Computed values

When MgSiO3 (enstatite, Pbca) is measured, the band gap is 8.8 eV (300 K, normal-incidence specular reflectance). Calculations on high-temperature clinoenstatite (MgSiO3) in C2/c with HSE06@PBE yield a theoretical lowest direct bandgap of 6.673 eV. Calculations on SnSSe in Cm with HSE06@PBE yield a theoretical lowest direct bandgap of 1.459 eV. Calculations on ordered K0.5Na0.5F (11-20) in No. 166 (film thickness 7.0 Å) with HSE06@PBE yield a theoretical lowest direct bandgap of 6.831 eV. With r2SCAN meta-GGA, we obtain for Cs2PtC2 (11-20) in No. 164 (film thickness 8.6 Å) a theoretical lowest direct bandgap of 0.914 eV. In the lab, bulk SnS2 (P-3m1) shows a smallest direct gap of 2.88 eV (optical measurement). Calculations on a 2D form of 1T-SnS2 (2-layer stack) with HSEsol yield a theoretical lowest direct bandgap of 2.523 eV. Calculations on TiGeO4 (100) in No. 65 (film thickness 12.8 Å) with RPBE yield a theoretical lowest direct bandgap of 1.587 eV. Calculations on ordered Si0.5Ge0.5O2 in No. 65 with DFT (PBE) yield a theoretical lowest direct bandgap of 2.696 eV. With HSE06@PBE, we obtain for HgZnSSe (11-20) in No. 156 (film thickness 8.1 Å) a theoretical lowest direct bandgap of 2.281 eV. Calculations on Li4AgCl5 (100) in No. 139 (film thickness 5.6 Å) with HSE06 hybrid DFT yield a theoretical lowest direct bandgap of 2.769 eV. Calculations on alpha-cristobalite-like CO2 (100) (film thickness 8.0 Å) with r2SCAN meta-GGA yield a theoretical lowest direct bandgap of 5.594 eV. Calculations on the (001) surface of HfGeO4 in I41/a (10.6 Å film) with HSE06@PBE yield a theoretical lowest direct bandgap of 5.456 eV. With HSE06@PBE, we obtain for MgCd2Se3 (10-10) in No. 186 (film thickness 3.8 Å) a theoretical lowest direct bandgap of 2.836 eV. With optB88-vdW, we obtain for a 2D form of ordered GaSe0.5S0.5 in No. 160 (2-layer stack) a theoretical lowest direct bandgap of 1.675 eV. Calculations on a 2D form of ordered In0.5Ga0.5S in No. 160 (2-layer stack) with r2SCAN+rVV10 yield a theoretical lowest direct bandgap of 1.859 eV. When MgGeO3 (Pbca) is measured, the optical gap is 5.68 eV (polycrystal, 295 K, diffuse reflectance). Calculations on MgGeO3 in No. 12 with HSE06@PBE yield a theoretical lowest direct bandgap of 4.042 eV. Calculations on Bi3SbSeTe5 (010) in No. 8 (film thickness 6.5 Å) with DFT (PBEsol) yield a theoretical lowest direct bandgap of 0.813 eV. In the lab, bulk SiO2 (P42/mnm) shows an optical gap of 8.75 eV (single crystal, 290 K, optical absorption threshold). Calculations on α-cristobalite SiO2 (001) in No. 96 (film thickness 5.3 Å) with HSE06@PBE yield a theoretical lowest direct bandgap of 5.241 eV. With HSE06@PBE, we obtain for BaCO3 (001) in No. 62 (film thickness 13.3 Å) a theoretical lowest direct bandgap of 4.943 eV. With PBEsol+D3(BJ), we obtain for SrCaGe (001) in No. 62 (film thickness 4.6 Å) a theoretical lowest direct bandgap of 0.690 eV. With HSE06@PBE, we obtain for tetragonal gamma-LiAlO2 (001) (film thickness 6.3 Å) a theoretical lowest direct bandgap of 5.465 eV. Calculations on In3PAsSb (010) in No. 8 (film thickness 4.4 Å) with WC yield a theoretical lowest direct bandgap of 1.682 eV. With PBE0, we obtain for Ti2SnGeO8 in No. 71 a theoretical lowest direct bandgap of 3.976 eV. Calculations on ordered K0.4Na0.6Cl (100) in No. 139 (film thickness 6.3 Å) with r2SCAN0+D4 yield a theoretical lowest direct bandgap of 6.484 eV. When bulk Ga0.25Al0.75As (alloy, F-43m) is measured, the smallest direct gap is 2.42 eV (300 K, Schottky barrier photoresponse). Calculations on ordered Ga0.25Al0.75As (11-20) in No. 160 (film thickness 10.0 Å) with PBE+D3 yield a theoretical lowest direct bandgap of 1.166 eV.